Simulation summary

## LaAu2AlO4 (C2/m, monoclinic), at p = 10 GPa
GGA-PBEsol results
V/N: 13.6 Å³ per atom

## Mo3S4Se2, freestanding sheet
HSE06@PBE results
theoretical direct gap E_g,dir: 2.357 eV

## ordered PbS0.2Te0.8 (I4/mmm, tetragonal), ε_biax = -0.75% in the (001) plane
GGA-PBE results
conduction-band effective mass: 0.19 m_0

## BiF3 (Fm-3m)
GLLB-SC results
theoretical energy band gap: 7.71 eV

## ScGe3B3 (R3m, rhombohedral)
GGA-PBEsol results
ρ: 4.250 g/cm³
nearest-neighbor distance averaged over all atoms: 1.959 angstrom
unit-cell edge length a: 8.064 angstrom
lattice parameter c: 6.146 angstrom
mean distance d_avg of the 3 nearest atoms from the Ge site: 2.172 angstrom

## β-cuprous chloride, ε_biax = +1.5% in the (0001) plane
DFT-LDA results
V/N: 18.3 Å³ per atom
experimental value: unstrained CuCl (P63mc): volume = 21.25 Å³/atom (diffraction)

## tetragonal potassium hexabromotellurate
HSE06@PBE results
theoretical direct gap E_g,dir: 3.120 eV

## ZrCoAs (F-43m, cubic)
PET-OMat-S (machine-learned potential) results
bulk modulus: 133 GPa